First-principles data

With HSE06@PBE, we obtain for the (100) facet of silver indium gallium selenide (Ag₂InGaSe₄) (I4̄) (9.0 Å slab) a calculated electronic band gap of 1.48 eV. When bulk AgGa0.5In0.5Se2 (alloy, I-42d) is measured, the band gap is 1.4 eV (optical transmission edge).

With r²SCAN+D3(BJ), we obtain for an ultrathin sheet of molybdenum selenide (MoSe₂) (P2₁/m) (1 monolayer) a calculated electronic band gap of 0.00 eV. When MoSe2 (single-layer, P63/mmc) is measured, the optical gap is 1.54 eV (monolayer, film, 300 K, photoluminescence).

With HSE06 hybrid DFT, we obtain for an ultrathin sheet of alpha-GeSe (Pnma) (thickness of 2 layers) a calculated electronic band gap of 1.49 eV. In experiments on GeSe (Pnma), the band gap is 1.26 eV (nanostructure, 4 layers, diffuse reflectance).

Calculations on intermetallic Tl₃Ag (Fm3̄m) with PBE+D3(BJ) yield a calculated electronic band gap of 0.00 eV.

Calculations on the (110) facet of zinc-blende GaAs (16.0 Å slab) with DFT-LDA yield a calculated electronic band gap of 0.76 eV. Measurements on bulk GaAs (F-43m) find a band gap of 1.43 eV (bulk).

Calculations on Re2SbS2 (P21/m) with DFT (PBEsol) yield a calculated electronic band gap of 0.00 eV.

With DFT-LDA, we obtain for InGaS2 (P3m1) a calculated electronic band gap of 0.71 eV.

With HSE06 hybrid DFT, we obtain for Sn₃GeTe₂Se₂ (Cm) a calculated electronic band gap of 0.00 eV.

With DFT (PBEsol), we obtain for the (111) facet of body-centered cubic W (22.8 Å slab) a calculated electronic band gap of 0.00 eV. Measurements on bulk W (Im-3m) find a band gap of 0 eV (a metal, no gap).

With DFT (PBEsol), we obtain for the (112̄0) facet of TaSiC₂ (P3m1) (8.0 Å slab) (remark: doubtful: the gap is so narrow that the bands may be crossed or inverted) a calculated electronic band gap of 0.06 eV.

Calculations on Si2GeN4 (P21/m) with DFT (PBEsol) yield a calculated electronic band gap of 3.80 eV.

Calculations on the (100) facet of Cu2Sb-type MnAlGe (5.8 Å slab) with vdW-DF2 yield a calculated electronic band gap of 0.00 eV. Experimentally, bulk MnAlGe (P4/nmm) has a band gap of 0 eV (metallic, no gap).